Calculated properties

crystal; space group; system; experiment; method; remark; net magnetic moment [μB per atom]
TiZr2MoN4 (titanium zirconium molybdenum nitride); P3m1, no. 156; -; -; MS-B86bl; -; 0.17
FePdNi2B2 (iron palladium nickel boride); Fmm2, no. 42; -; -; HSE06 hybrid DFT; not the ground state; 0.55
CrCu3Te2Se2; Cmm2, no. 35; -; -; HSE06 hybrid DFT; -; 0.13
CoSnCl5F; P1; -; -; HSEsol; -; 0.38
CrS; P63/mmc; on the lattice of CrSe; -; r2SCAN meta-GGA; -; 2.00
intermetallic MnFe2In3; Cmmm, no. 65; -; -; r2SCAN meta-GGA; -; 0.00
GdTaO4; P2/c; +2% biaxial strain in the (001) plane, other dimensions held; unstrained GdTaO4 (C2/c): saturation moment per atom 1.147 μB (powder, saturating magnetisation at 2 K and 9 T); r2SCAN meta-GGA; -; 1.17
intermetallic FeCo5; P-62m, no. 189; -; -; r2SCAN meta-GGA; -; 1.92
Sr2MnSnO6 (strontium manganese tin oxide); I4/m, no. 87; (001) plane strained biaxially by +2.4%, remaining dimensions unchanged; -; r2SCAN meta-GGA; -; 0.30
manganese aluminum (MnAl); P4/mmm, no. 123; -; -; rVV10; -; 0.91
Hg2MnZnS2Se2; Cm, no. 8; -; -; r2SCAN meta-GGA; not the ground state; 0.62
CoNi3Pd2; P3m1; -; -; HSE06 hybrid DFT; -; 0.87